[PBE] CuAu-I ordered In₀.₅Ga₀.₅As: average volume per atom = 26.6 A^3/atom
[PET-OMAD-S (machine-learned potential)] Hg5SSe4 in I-4m2: average volume per atom = 28.1 A^3/atom
[GFN1-xTB (tight binding)] ordered Al₀.₇₅Ga₀.₂₅P in P-43m, cubic: average volume per atom = 21.7 A^3/atom
[MACE-MPA-0 (machine-learned potential)] GePt₃Si₃Ti in Pm, monoclinic, +1% uniaxial strain along [010]: average volume per atom = 15.7 A^3/atom
[PBEsol] AuPd₂Sn in Ama2, orthorhombic: average volume per atom = 16.5 A^3/atom
[PBEsol] BaSrHfTiO6 in Pmmm: average volume per atom = 13.1 A^3/atom
[LDA] ordered ZrSe₁.₅Te₀.₅ in Cm, monoclinic, +1% biaxial strain in the (100) plane: average volume per atom = 25.6 A^3/atom
[r2SCAN] ordered Ti₁.₅Zr₀.₅N in Amm2, orthorhombic, at 15 GPa: average volume per atom = 12.5 A^3/atom
[PBEsol] Cu₅In₃ in P-6m2, hexagonal: average volume per atom = 15.7 A^3/atom
[PET-MAD-S 1.6 (machine-learned potential)] AlCu in R-3m: average volume per atom = 13.4 A^3/atom [measured: AlCu (C2/m): volume 14.03 Å³/atom (diffraction)]
[WC] AuLuSn in P6₃mc, hexagonal: average volume per atom = 22.3 A^3/atom [measured: AuLuSn (F-43m): volume 23.58 Å³/atom (diffraction)]
[PBE+D3(BJ)] B₇InN₈ in Cmm2, orthorhombic: average volume per atom = 9.9 A^3/atom
[LDA] As₄Mg₃Y₂ in P-43m, cubic, -0.75% biaxial strain in the (001) plane: average volume per atom = 27.6 A^3/atom
[SevenNet-l3i5 (machine-learned potential)] monoclinic O₂Zr, +0.75% biaxial strain in the (001) plane: average volume per atom = 12.3 A^3/atom [measured: unstrained O2Zr (P21/c): volume 11.74 Å³/atom (diffraction)]
[EAM (force field)] Co₄CuNi₃ in Pmmm, orthorhombic: average volume per atom = 11.1 A^3/atom
[r2SCAN] ordered PtGe₀.₅Si₀.₅ in Pmma, orthorhombic, -1% biaxial strain in the (001) plane: average volume per atom = 15.1 A^3/atom
[PBEsol] tetragonal HfO₂, -3.6% biaxial strain in the (001) plane: average volume per atom = 10.2 A^3/atom [measured: unstrained HfO2 (P21/c): volume 11.53 Å³/atom (diffraction)]
[EAM (force field)] CoCu₂Ni in P3m1, trigonal: average volume per atom = 11.5 A^3/atom
[r2SCAN] Ba3Y2O6 in I4/mmm: average volume per atom = 18.7 A^3/atom
[PBE] GeSc₂SeTe₃ in Imm2, orthorhombic: average volume per atom = 28.2 A^3/atom
[r2SCAN] GeSiTi in C2/c, monoclinic, +1.6% biaxial strain in the (001) plane: average volume per atom = 15.3 A^3/atom
[LAK] In2YAlN4 in Cm: average volume per atom = 15.2 A^3/atom
[PBEsol] C₅Hf₂Ta₃ in R-3m, rhombohedral: average volume per atom = 11.4 A^3/atom
[CHGNet 0.3.0 (machine-learned potential)] AgHf₂ in I4/mmm, tetragonal, +3% biaxial strain in the (001) plane (remark: doubtful: it relaxed to a cell whose proportions differ from the given one's by over 8%): average volume per atom = 20.7 A^3/atom
[PBE] MgO in F-43m, cubic: average volume per atom = 12.3 A^3/atom [measured: MgO (Fm-3m): volume 9.34 Å³/atom (diffraction)]
[PBE] tetragonal O₃W in P4/nmm, tetragonal, +3% uniaxial strain along [110]: average volume per atom = 14.3 A^3/atom [measured: unstrained O3W (P4/nmm): volume 13.83 Å³/atom (diffraction)]
[PBEsol] AuCoIn2Sn6 in C2: average volume per atom = 22.9 A^3/atom
[MACE-MPA-0 (machine-learned potential)] AlNi₂O₄ in Fd-3m, cubic: average volume per atom = 9.9 A^3/atom
[PET-OMat-S (machine-learned potential)] Hg₄SSe₂Te in Cm, monoclinic: average volume per atom = 32.6 A^3/atom
[AM05] HfSiO4 in F-43m: average volume per atom = 23.1 A^3/atom [measured: HfSiO4 (I41/amd): volume 10.73 Å³/atom (diffraction)]
[GFN1-xTB (tight binding)] ordered PbSe₀.₅Te₀.₅ in R-3m, rhombohedral, +1% biaxial strain in the (0001) plane: average volume per atom = 28.1 A^3/atom
[PBE] Mg4SnSiO8 in P2/m: average volume per atom = 10.3 A^3/atom